Simulation summary

According to PET-MAD-S 1.6 (machine-learned potential), Cd3SbBr3 (Pm-3m) has a mean atomic volume of 28.2 Å³ per atom.
At the r²SCAN level, Mg4Pt3Al (P4/mmm) shows an electronic density of states near the Fermi level (within about 0.2 eV) of 0.298 states/eV per atom.
At the r2SCAN+D3(BJ) level, In3TeS2 (P-3m1) shows a mean atomic volume of 25.0 Å³ per atom.
According to LDA (VWN), TiRu4Al3 (P4/mmm) has an electronic density of states near the Fermi level (within about 0.2 eV) of 0.738 states/eV per atom.
At the DFT-LDA level, CoNiAgSb4 (C2/m) ((010)-plane biaxial strain: -1%) shows a calculated VBM–CBM gap of 0.00 eV.
At the r²SCAN level, MgZn2O3 (P3m1) (remark: without LO-TO splitting) shows a highest Γ-point phonon frequency of 632 cm-1.
At the HSE level, UCu2As2 (P-3m1) shows an electronic density of states near the Fermi level (within about 0.2 eV) of 0.114 states/eV per atom, a spin polarisation of the electronic states near the Fermi level of 99.89 % and a maximum site-projected spin moment of 1.898 μ_B.
At the GGA-PBEsol level, Sr2Au3AlPb4 (P-4m2) shows an electronic density of states near the Fermi level (within about 0.2 eV) of 0.379 states/eV per atom.
According to GGA-PBEsol, HfSe2 (P42/nmc) has a calculated VBM–CBM gap of 0.00 eV. Experiment gives HfSe2 (P-3m1) a band gap of 1.1 eV.
At the GGA-PBEsol level, In2Al2BP5 (Cm) shows a direction-averaged hole mass m_h (harmonic mean) of 0.242 m₀.
According to GFN1-xTB (tight binding), SnGe8C (R3m) has a mean atomic volume of 22.7 Å³ per atom.
At the PET-OMAD-S (machine-learned potential) level, Ta7Co (Pm-3) ((001)-plane biaxial strain: +1.5%) shows a mean atomic volume of 17.3 Å³ per atom.
At the GGA-PBEsol level, Ga4Sb4P5As3 (Pmm2) shows an electronic density of states near the Fermi level (within about 0.4 eV) of 0.307 states/eV per atom.
According to MVS, Hf2V2CN3 (Cmmm) has an electronic density of states near the Fermi level (within about 0.2 eV) of 0.467 states/eV per atom.
At the GFN1-xTB (tight binding) level, 2H-niobium diselenide (P63/mmc) (remark: doubtful: a label or description may not fit the structure that was computed) shows an electronic density of states near the Fermi level (within about 0.2 eV) of 1.511 states/eV per atom and a relative energy (octahedral 1T polymorph taken as zero) of 20.40 meV/atom.
According to GGA-PBEsol, CdMg4O5 (I4/mmm) has a formation enthalpy of -2.40 eV per atom.
At the r²SCAN level, HfZr2SiO8 (Pmmn) shows a formation enthalpy of -3.46 eV per atom.
At the r²SCAN level, CaFeNiSi2 (I-4m2) (-2% biaxial strain in the (001) plane) shows a length of lattice vector a of 3.807 Å, a lattice parameter c of 10.08 Å, a density of 4.790 g/cc, a mean distance to the closest neighbouring atom of 2.400 Å, a shortest Si nearest-neighbour distance of 2.251 Å and a largest Si–ligand distance in the first coordination shell of 2.640 Å.
At the rVV10 level, C4F6 (R-3m) (+1% biaxial strain in the (0001) plane) shows a frequency of the lowest Γ-point optical mode (negative values denote imaginary frequencies) of -44.23 cm-1.
At the r2SCAN+SOC level, InGaAl5N7 (R3m) shows a calculated smallest direct gap of 1.839 eV.
According to HSE06+D3, C6H6Se4 (P21) has a calculated smallest direct gap of 1.743 eV.
At the r²SCAN level, RuAgF6 (P-31c) (external pressure of 10 GPa) shows a net magnetization of 0.38 Bohr magnetons per atom.
According to GGA-PBEsol, Na2ZnSnTe4 (I-4) (remark: doubtful: it relaxed to a cell whose proportions differ from the given one's by over 8%) has a mean atomic volume of 34.7 Å³ per atom.
At the r2SCAN+rVV10 level, AgSbS2 (Pma2) shows a reflectance at 589 nm of 54.03 %, an imaginary refractive index (589 nm) of 3.189, a refractive index at 193 nm of 1.542 and an imaginary refractive index (193 nm) of 1.896.
According to DFT-LDA, InAlCl6 (C2) (+1% [100] uniaxial strain) has a calculated VBM–CBM gap of 3.52 eV.
At the GGA-PBEsol level, Li4MnNiGe2S8 (Amm2) shows a net magnetization of 0.43 Bohr magnetons per atom.
According to HSE, wurtzite zinc telluride ((10-10)-plane biaxial strain: -2.4%) has a mean atomic volume of 28.2 Å³ per atom. As measured, unstrained ZnTe (P63mc) has a volume of 27.59 Å³/atom (diffraction).
According to HSE, CrAg2 (I4/mmm) has an electronic density of states near the Fermi level (within about 0.4 eV) of 0.274 states/eV per atom, a highest zone-center phonon frequency of the computed cell of 180.8 cm-1 and a maximum site-projected spin moment of 4.199 μ_B.
According to rev-vdW-DF2, HfO3 (Cmcm) (+1% biaxial strain in the (010) plane, other dimensions held) (remark: doubtful) has a direction-averaged hole mass m_h (harmonic mean) of 3.331 m₀.
According to r²SCAN, NiAl2 (C2/m) ((100)-plane biaxial strain: -1.5%) has a largest Ni–ligand distance in the first coordination shell of 2.928 Å and a perpendicular strain ε_⊥ along the (100) normal of 1.070 %.
At the r²SCAN level, Pb6S5Se (C2/m) (remark: doubtful) shows an electron band mass of 0.17 m₀.
At the rVV10 level, W4S7Te (P3m1) shows a formation enthalpy of -0.75 eV per atom.